First-principles data

[PBE+D3(BJ)] ordered SnS1.25Se0.75 in No. 8, +3% uniaxial strain parallel to [010]: atomic volume = 24 Å³ per atom
[PET-MAD-S 1.6 (machine-learned potential)] L10 ZnPd in No. 123: atomic volume = 14 Å³ per atom [lab value: volume = 14.06 Å³/atom (diffraction)]
[DFT (r2SCAN)] HfP2S6 in No. 43: atomic volume = 27 Å³ per atom
[PET-MAD-S 1.6 (machine-learned potential)] gallium aluminum arsenide GaAl2As3 in No. 119, +2% uniaxial strain parallel to [001]: atomic volume = 23 Å³ per atom